In3PAs2 (P3m1) by GGA-PBEsol (remark: doubtful) → c44 23.59 GPa, ν_VRH 0.312, theoretical Vickers hardness (H_v, empirical model) 3.820 GPa, polycrystalline longitudinal sound velocity 4.169 km s⁻¹, isotropic aggregate V_S 2.178 km s⁻¹, Debye temperature Θ_D from the average sound velocity 241.0 K
Hg₃Zn₃S₅Te (No. 156) by Stillinger-Weber (force field) → c44 23.37 GPa, ν_VRH 0.350, polycrystalline longitudinal sound velocity 4.479 km s⁻¹, isotropic aggregate V_S 2.152 km s⁻¹, Debye temperature Θ_D from the average sound velocity 250.6 K
TaIrCo₂ (No. 123) by PET-OMat-S (machine-learned potential) → c44 187.9 GPa, ν_VRH 0.249, polycrystalline longitudinal sound velocity 5.467 km s⁻¹, isotropic aggregate V_S 3.159 km s⁻¹, Debye temperature Θ_D from the average sound velocity 442.5 K
SrCdSn2O6 (R3) by MACE-MPA-0 (machine-learned potential) → c44 34.38 GPa, ν_VRH 0.328, polycrystalline longitudinal sound velocity 5.324 km s⁻¹, isotropic aggregate V_S 2.692 km s⁻¹, Debye temperature Θ_D from the average sound velocity 369.6 K
CoAg₂Cu₂ (No. 160) by MACE-MPA-0 (machine-learned potential) → c44 33.42 GPa, ν_VRH 0.344, polycrystalline longitudinal sound velocity 4.301 km s⁻¹, isotropic aggregate V_S 2.100 km s⁻¹, Debye temperature Θ_D from the average sound velocity 288.6 K
InGa₅P₆ (No. 156) by GFN1-xTB (tight binding) → c44 29.92 GPa, ν_VRH 0.285, theoretical Vickers hardness (H_v, empirical model) 5.390 GPa, polycrystalline longitudinal sound velocity 5.507 km s⁻¹, isotropic aggregate V_S 3.018 km s⁻¹, Debye temperature Θ_D from the average sound velocity 352.6 K
Fe₃Ir₂Co₃Ga₂ (No. 99) by MACE-MPA-0 (machine-learned potential) → c44 118.7 GPa
rock-salt TiC (Fm-3m) by GGA-PBE → c44 169.9 GPa, ν_VRH 0.212, polycrystalline longitudinal sound velocity 10.08 km s⁻¹, isotropic aggregate V_S 6.093 km s⁻¹, Debye temperature Θ_D from the average sound velocity 924.9 K [expt.: C44 175 GPa (cubic, single crystal, 298 K), Poisson's ratio 0.19, longitudinal speed of sound 10.03 km/s (298 K), transverse speed of sound 6.1 km/s (ceramic, 96% dense, pulse-echo ultrasonic), Debye temperature 860 K (calorimetric)]
SbTe (No. 164) by rVV10 → c44 30.55 GPa, ν_VRH 0.249
CSi₉ (No. 119) by SevenNet-l3i5 (machine-learned potential) → c44 61.10 GPa, ν_VRH 0.294, theoretical Vickers hardness (H_v, empirical model) 7.199 GPa, polycrystalline longitudinal sound velocity 8.243 km s⁻¹, isotropic aggregate V_S 4.452 km s⁻¹, Debye temperature Θ_D from the average sound velocity 561.6 K
Al₃PAsSb (No. 156) by PET-OMat-S (machine-learned potential) → c44 31.16 GPa, ν_VRH 0.265, theoretical Vickers hardness (H_v, empirical model) 5.233 GPa, polycrystalline longitudinal sound velocity 5.591 km s⁻¹, isotropic aggregate V_S 3.164 km s⁻¹, Debye temperature Θ_D from the average sound velocity 359.8 K
ordered Ta₀.₅Nb₀.₅N (No. 174) by PET-OMAD-S (machine-learned potential) → c44 183.7 GPa, ν_VRH 0.262, polycrystalline longitudinal sound velocity 6.709 km s⁻¹, isotropic aggregate V_S 3.810 km s⁻¹, Debye temperature Θ_D from the average sound velocity 562.5 K